We ran mBEEF on tetragonal SrTiO3 (space group I4/mcm) and found that its m$_e$* is 0.64 m0. Experimentally, SrTiO3 (I4/mcm) has an electron mass of 1.5 m_e (single crystal, quantum oscillations). When CsRbK$_2$PdPtTe$_4$ (space group P1, triclinic) is calculated with HSE06 hybrid DFT (remark: doubtful), the m$_e$* is 0.49 m0. We ran EV93 on CdAl$_4$SbAs$_2$PSe (space group Pm, monoclinic) (remark: doubtful) and found that its m$_e$* is 0.40 m0. When ordered SnHf$_{0.75}$Zr$_{0.25}$S$_3$ (space group Pm, monoclinic) is calculated with r2SCAN meta-GGA (remark: doubtful), the m$_e$* is 0.78 m0. We ran rVV10 on a two-dimensional crystal of CdAt$_2$ (space group R$\bar{3}$m, rhombohedral) (2L) and found that its m$_e$* is 0.15 m0. When Mg4As7P (space group P1) is calculated with DFT (PBEsol), the m$_e$* is 0.47 m0. When Cd3Zn2Te5 (space group I-4m2) is calculated with DFT (PBEsol), the m$_e$* is 0.07 m0. We ran optB88-vdW on LiZnPO$_4$ (space group I$\bar{4}$, tetragonal) and found that its m$_e$* is 0.53 m0. We ran r2SCAN meta-GGA on Zr$_5$GeN$_8$ (space group I$\bar{4}$, tetragonal) and found that its m$_e$* is 0.57 m0. We ran r2SCAN meta-GGA on BaSr2Te2S (space group C2/c) (remark: doubtful) and found that its m$_e$* is 0.41 m0. We ran HSEsol on Na3LiB4C4 (space group P-6m2) and found that its m$_e$* is 0.29 m0. When Sr$_2$OPo (space group P4/nmm, tetragonal) is calculated with DFT (PBEsol), the m$_e$* is 0.31 m0. We ran DFT (PBEsol) on a two-dimensional crystal of Sb$_2$S$_3$ and found that its m$_e$* is 0.20 m0. We ran DFT (PBEsol) on Al$_2$In$_4$PAs$_5$ (space group P1, triclinic) and found that its m$_e$* is 0.04 m0. We ran OFR2 on Ca$_4$Bi$_2$AsPO$_{12}$ (space group Cm, monoclinic) and found that its m$_e$* is 0.88 m0. We ran DFT (PBEsol) on ordered CuCNSe$_{0.75}$S$_{0.25}$ (space group R3m, rhombohedral) and found that its m$_e$* is 0.49 m0. When MgLaCuP$_2$ (space group P3m1, trigonal) is calculated with HSE06 hybrid DFT, the m$_e$* is 0.50 m0. We ran vdW-DF2 on Rb$_2$GeClI$_2$Br (space group Immm, orthorhombic) and found that its m$_e$* is 0.25 m0. We ran r2SCAN+D3(BJ) on V$_2$SeS$_3$N$_6$Cl$_4$ (space group P1, triclinic) (remark: doubtful) and found that its m$_e$* is 4.10 m0. We ran r2SCAN meta-GGA on CaSn$_4$O$_9$ (space group C2, monoclinic) and found that its m$_e$* is 0.32 m0. When In3SbS6 (space group P21/m) is calculated with r2SCAN+SOC, the m$_e$* is 0.55 m0. When Pb$_6$TeSe$_3$Br$_4$ (space group P1, triclinic) is calculated with DFT (PBEsol), the m$_e$* is 0.27 m0. We ran rSCAN on a sheet of tetragonal BiOCl (space group P4/nmm) (2 layers) and found that its m$_e$* is 0.29 m0. We ran HSE06 hybrid DFT on Mg$_2$Cd$_4$TeSe$_5$ (space group P1, triclinic) and found that its m$_e$* is 0.15 m0. When Li$_2$HgSiSe$_4$ (space group I$\bar{4}$2m, tetragonal) is calculated with HSE06 hybrid DFT, the m$_e$* is 0.19 m0. We ran MS0 on GeI2 (space group P63mc) and found that its m$_e$* is 0.32 m0. We ran HSE06 hybrid DFT on Li$_2$SnF$_6$ (space group P321, trigonal) and found that its m$_e$* is 0.75 m0. When HgB$_2$C$_8$N$_8$ (space group P$\bar{3}$m1, trigonal) is calculated with rVV10, the m$_e$* is 1.44 m0. We ran mTASK on a two-dimensional crystal of Hf$_2$ZrS$_3$Se$_3$ (space group P31m, trigonal) (3L) and found that its m$_e$* is 0.46 m0. When a sheet of HfZrS2Se2 (space group C2/m) (5 layers) is calculated with optB88-vdW, the m$_e$* is 0.43 m0. We ran r2SCAN meta-GGA on ordered Sn$_{2.5}$Si$_{0.5}$N$_4$ (space group R$\bar{3}$m, rhombohedral) and found that its m$_e$* is 0.14 m0. When TlNbOF4 (space group C2) is calculated with HLE16 (remark: doubtful), the m$_e$* is 2.24 m0.